Calculated properties

trigonal Ca₂CuSe₃ (P-3m1) was studied in DFT-r2SCAN, where its heat of formation equals -1.49 eV atom⁻¹.

hexagonal La₃TiBi₅ (P6₃/mcm) (double counting: fixed, kelvin: 600) was studied in PBEsol+DMFT at 600 K with a fixed double counting, where its magnetic-ion contribution to the states at the poorer edge of the DMFT gap (0 if there is no gap or a wide band sets it) equals 0.00 %.

orthorhombic SnWO₅ (Pnna) was studied in r²SCAN+rVV10, where its theoretical density equals 7.76 g/cm^3, its energy relative to competing phases equals 107 meV/atom and its cohesive energy (E_coh) equals 5.79 eV atom⁻¹.

The (02-21) surface of NbCrAs2 (P-3m1) was studied in DFT-r2SCAN, where its vacuum work function equals 4.59 eV.

monoclinic Sc₂S₅ (C2) was studied in r²SCAN+rVV10, where its net magnetization equals 0.00 μB per atom.

Within DFT-r2SCAN, orthorhombic ScZr₃N₅ (Cmcm) (non-spin-polarized) is found to have a theoretical density of 5.81 g/cm^3 and a cohesive energy (E_coh) of 6.84 eV atom⁻¹.

The (100) facet of tetragonal Fe₂AlGe (I4/mmm) was studied in DFT-r2SCAN, where its surface energy σ equals 1.02 J/m^2.

Within DFT-PBEsol, NbFeSi (Pnma) is found to have a net magnetization of 0.00 μB per atom.

Within r²SCAN+rVV10, tetragonal ScAl₄Bi₄ (P4/mmm) (remark: the magnetic order is undecided) is found to have a maximum atomic magnetic moment μ_max of 0.40 Bohr magnetons, a spontaneous magnetization of 0.03 T, a magnitude of the spin polarization at the Fermi level of 19 % and a lowest energy among non-FM spin configurations, referenced to FM of 0.0 meV per magnetic atom.

La2Mg3Ge3 (P63/mmc) was studied in DFT-r2SCAN, where its heat of formation equals -0.68 eV atom⁻¹.

monoclinic YCu₅O₄ (P2/c) was studied in DFT-r2SCAN, where its atomic volume equals 13.4 Å³/atom.

triclinic OsSe₆ (P-1) was studied in r²SCAN+rVV10, where its net magnetization equals 0.00 μB per atom.

Within DFT-r2SCAN, orthorhombic ScFeGe (Pnnm) is found to have a maximum atomic magnetic moment μ_max of 2.57 Bohr magnetons, a spontaneous magnetization of 0.00 T, a magnitude of the spin polarization at the Fermi level of 0.00 % and a lowest energy among non-FM spin configurations, referenced to FM of -87 meV per magnetic atom. In experiments on ScFeGe (P-62m), the ordered moment is 0.53 μB (for Fe, at 4 K, by neutron diffraction, on a single crystal).

Within r²SCAN+rVV10, 2H-tungsten disulfide is found to have a heat of formation of -0.92 eV atom⁻¹. As measured, it has a formation enthalpy of -259.4 kJ/mol (hexagonal, 298 K).

Within the RPA on formation and cohesion (on r²SCAN's orbitals), hexagonal Sc3In (P63/mmc) (remark: from fcc In) is found to have a RPA formation energy of -0.27 eV atom⁻¹.

Within DFT-r2SCAN, AlHfVO6 (P212121) is found to have a heat of formation of -3.10 eV atom⁻¹.

Within DFT-HSE06, hexagonal TiVO₂ (P-6) is found to have a maximum atomic magnetic moment μ_max of 1.70 Bohr magnetons and a spontaneous magnetization of 0.28 T.

Within DFT-r2SCAN, the (104) surface of NbRe2Rh5 (Pmmn) is found to have a surface energy σ of 2.89 J/m^2.

Within r²SCAN+rVV10, monoclinic NbSeO₄ (P2₁/c) is found to have a theoretical density of 4.25 g/cm^3, an energy relative to competing phases of 153 meV/atom and a cohesive energy (E_coh) of 5.33 eV atom⁻¹.

Within DFT-r2SCAN, Ca3N2 (R32) is found to have a heat of formation of -0.75 eV atom⁻¹. Measurements on Ca3N2 (Ia-3) find a formation enthalpy of -436 kJ/mol, or -0.904 eV/atom (298 K).

orthorhombic VOI (Pmmn) (bands: r2scan) was studied in DFT-r2SCAN, where its frontier d-band width W equals 2.30 eV, its largest hopping integral in the frontier d bands equals 0.175 eV and its on-site energy spread within the frontier d manifold equals 0.36 eV.

Sc2TiAl (Pbcm) was studied in DFT-r2SCAN, where its net magnetization equals 0.00 μB per atom.

ClF (P21/c) was studied in rev-vdW-DF2, where its atomic volume equals 18.7 Å³/atom.

Within DFT-r2SCAN, orthorhombic Mn₂Co₅Be (Amm2) is found to have a G-modulus of 96 GPa and a modulus of elasticity in tension of 240 GPa.